Calculated properties

DFT-PBE gives orthorhombic strontium metatantalate (Pbam) a volume per atom of 13.8 Å^3/atom. Experiment gives SrTa2O6 (Pnma) a volume of 13.12 Å³/atom (diffraction).
DFT-r2SCAN predicts that Mn2FeNiBe4 (P4/mmm) has a volume per atom of 9.6 Å^3/atom.
DFT-r2SCAN predicts that orthorhombic CsKPdPo2 (Pmmn) has a volume per atom of 38.3 Å^3/atom.
DFT-r2SCAN predicts that monoclinic BCHfNi (Pm) has a volume per atom of 10.9 Å^3/atom.